First-principles data

compound; symmetry; case; lab value; theory; remark; result
WNb6; Fmmm, no. 69; ε = +2.4% along [100], all other strain components zero; -; GFN1-xTB (tight binding); -; "strain-induced change in total energy 6.038 meV/atom; σ (uniaxial, tension positive) 3.572 GPa"
TbNiSn4; Cmmm, no. 65; -; -; DFT-PBE; -; heat of formation -0.35 eV/atom
MnSbO3; C2/c; spins ferromagnetic; -; DFT-r2SCAN; -; total magnetic moment per atom 0.80 μB per atom
tetragonal strontium magnesium molybdate; -; +1.2% uniaxial deformation along [100]; -; PET-OMat-S (machine-learned potential); -; softest optical mode frequency at q = 0 (negative if unstable) -30.43 1/cm
InNa3Se2; Pmmm, no. 47; at a pressure of 2 GPa; -; DFT-r2SCAN; doubtful: the k-mesh, or the interpolation on it, may be too coarse; "cell parameter along the b axis 5.301 Å; ρ_calc 3.289 g/cc; mean nearest-neighbour distance 2.704 Å; minimum first-shell coordination distance d_min of Se 2.650 Å; relative volume change -8.643 %"
ordered W0.875Mo0.125; P-4m2, no. 115; +3% uniaxial deformation along [110]; -; EAM (force field); -; volume per atom 16.8 Å³/atom
AgTlI2; I4/mcm, no. 140; biaxially strained by -0.5% in the (001) plane; unstrained AgTlI2 (I4/mcm): volume = 33.30 Å³/atom (diffraction); SevenNet-0 (machine-learned potential); -; volume per atom 35.4 Å³/atom
zincite (zinc(II) oxide); -; +0.75% uniaxial deformation along [11-20]; -; PET-OMat-S+D3(BJ) (machine-learned potential); -; softest optical mode frequency at q = 0 (negative if unstable) 95.62 1/cm
infinite-layer SrFeO2; -; AFM stacking of FM (110) layers; -; DFT-PBE; -; total magnetic moment per atom 0.00 μB per atom
diarsenic trisulfide (As2S3); -; two-dimensional (2D) nanosheet, in-plane uniaxial ε = +2%, ⊥ shortest lattice translation, other dimensions kept constant; -; DFT-PBEsol; -; ionization potential (IP) 5.67 eV
PtIr3Si4; P4mm, no. 99; -; -; PET-OMat-S (machine-learned potential); without LO-TO splitting; top zone-centre optical mode 390 1/cm
AgH4GaO4; P2/m, no. 10; -; -; DFT-PBE; doubtful: it includes the strain energy of another functional's geometry; heat of formation -0.95 eV/atom
YCrO3; Pnma; -2% biaxial strain in the (100) plane; YCrO3 (Pnma): ordered moment = 2.45 μB (for Cr, at 12 K, by neutron diffraction, on a powder); revTPSS; not the ground state; "orientationally averaged effective hole mass (harmonic average) 2.400 mₑ; largest local spin magnetic moment μ_spin 2.751 μB"
hcp Ag; P63/mmc; -; -; PBE+rVV10L; doubtful: it includes the strain energy of another functional's geometry; energy relative to fcc -0.90 meV/atom
Cu2InGaO4; P-3m1; -; -; DFT-HSE06; -; computed direct gap Eg,dir 3.015 eV
SrBiO2I; Cmcm, no. 63; biaxially strained by -0.5% in the (010) plane; -; DFT-PBE; -; computed direct gap Eg,dir 3.248 eV
ReB2-type RuB2; P63/mmc; -; RuB2 (Pmmn): band gap = 0 eV (a metal, no gap); rev-vdW-DF2; -; computed electronic band gap 0.00 eV
antifluorite Rb2S; Fm-3m; -; volume = 37.31 Å³/atom (diffraction); DFT-r2SCAN; -; volume per atom 38.9 Å³/atom
fcc iron; -; -; bulk modulus = 127 GPa (fcc, zero-pressure value from linear pressure fit, synchrotron X-ray diffraction); DFT-PBE; not the ground state; K0 212 GPa
HfTiN; Cmmm, no. 65; -; -; DFT-PBE; -; volume per atom 13.9 Å³/atom
SnSi2Ge3; Imm2; -2.4% biaxial strain in the (001) plane; -; MACE-MPA-0 (machine-learned potential); -; volume per atom 23.3 Å³/atom
Fe2Co3Ag3; Pmmm, no. 47; -; -; DFT-PBE; -; volume per atom 13.8 Å³/atom
TiSiC2; R3m, no. 160; biaxially strained by -1% in the (0001) plane; -; HSEsol; -; computed electronic band gap 1.98 eV
YScAl2N4; Pmm2, no. 25; -; -; r2SCAN+rVV10; -; orientationally averaged effective hole mass (harmonic average) 0.424 mₑ
ScCrGe2; Cmcm, no. 63; -; -; PET-OMat-S (machine-learned potential); without LO-TO splitting; top zone-centre optical mode 394 1/cm
AuCoSn8; C222; -; -; PET-OMat-S (machine-learned potential); -; volume per atom 24.5 Å³/atom
PbSiGe2; Pmm2; -; -; DFT-PBEsol; -; "a 4.150 Å; cell parameter along the b axis 4.189 Å; c-axis length 5.985 Å; ρ_calc 6.073 g/cc; mean nearest-neighbour distance 2.517 Å; minimum first-shell coordination distance d_min of Si 2.463 Å"
LiPSe2; Cc, no. 9; -; -; PET-MAD-S 1.6 (machine-learned potential); -; volume per atom 21.9 Å³/atom
LaFeS3; R3m, no. 160; at a pressure of 4.5 GPa; -; DFT-PBE; -; relative volume change -9.118 %
Ru2PtNi; P4/mmm, no. 123; -; -; DFT-PBEsol; -; softest optical mode frequency at q = 0 (negative if unstable) 91.26 1/cm
W2AlN3; Immm; at 8 GPa; -; PET-MAD-S 1.6 (machine-learned potential); -; volume per atom 9.2 Å³/atom
antifluorite lithium telluride; -; -; -; DFT-PBE; without LO-TO splitting; top zone-centre optical mode 294 1/cm